Simulation summary

At the DFT (r2SCAN) level, NdRu2Ge2 (I4/mmm, No. 139) (remark: 4f levels left out) shows a calculated E_gap of 0.0 eV.

At the DFT (PBEsol) level, the (311) surface of TaPtGa (F-43m) (remark: may be polar) shows a surface energy per unit area of 2.4 J/m^2.

According to HSE06, of the electrons alone, at long wavelengths, aragonite-type lanthanum borate has a birefringence of 0.088 and a refractive index of 1.844. When it is measured, the refractive index is 1.877 (powder, at 589 nm, middle principal value, grain immersion in white light).

According to RPBE, Ir3Sb2Te9 (Cmcm, No. 63) (remark: on (010)) has a PZC (RPBE) of -0.71 V and an EDL capacitance calculated with the RPBE functional of 14.6 μF/cm².

According to DFT (r2SCAN), Ta5Ge6 (P-1, No. 2) (NM calculation) has a V/N of 17 Å³ per atom.

At the DFT (r2SCAN) level, ZrCu2Cd (Fm-3m, No. 225) shows a modulus of rigidity of 58 GPa and an E-modulus of 151 GPa.

According to r2SCAN+rVV10, Ba3Zr2S7 (C2/m) has a modulus of rigidity of 24 GPa and an E-modulus of 62 GPa. As measured, Ba3Zr2S7 (P42/mnm) has a Young's modulus of 69 GPa (nanoindentation of a single crystal).

According to hybrid DFT (HSE06), SrMgSbF (P4/nmm, No. 129) has a calculated lowest direct bandgap of 1.71 eV.

According to DFT (r2SCAN), SrAl2O4 (strontium aluminate) (Fd-3m, No. 227) has a V/N of 12 Å³ per atom. In the lab, SrAl2O4 (P21) shows a volume of 13.71 Å³/atom (diffraction).

At the r2SCAN+rVV10 level, Na4Ag2VCl8 (I4/mmm, No. 139) (remark: the magnetic order is undecided) shows a largest local moment of 2.49 Bohr magnetons, a magnetization of 0.00 T and an energy of the lowest non-ferromagnetic order relative to the ferromagnetic state of 0.0 meV per magnetic atom.

According to r2SCAN+rVV10, the (110) surface of RhCuZn2Sb2 (I-42d, No. 122) has a surface energy per unit area of 1.1 J/m^2.

At the hybrid DFT (HSE06) level, Ca3TeSe2 (P63/mmc) shows a calculated E_gap of 2.3 eV.

According to DFT (r2SCAN), W35C37 (Cm, No. 8) has a total magnetic moment per atom of 0.0 Bohr magnetons per atom.

At the DFT (r2SCAN) level, BeO (beryllia) (R3m, No. 160) shows a ΔHf of -3.0 eV per atom. Experimentally, BeO (P63mc) has a formation enthalpy of -599 kJ/mol, or -3.1 eV/atom (298 K).

At the RPBE level, the (0001) surface of IrF3 (iridium trifluoride) (R-3c, No. 167) (remark: relaxed again to a volume 16% larger than its try's) shows a hydrogen adsorption energy calculated with the RPBE functional of -0.88 eV.

According to DFT (r2SCAN), Ca3SiO5 (tricalcium silicate) (P6_3mc, No. 186) has a modulus of rigidity of 56 GPa and an E-modulus of 142 GPa. When Ca3SiO5 (phase not stated) is measured, the Young's modulus is 135 GPa.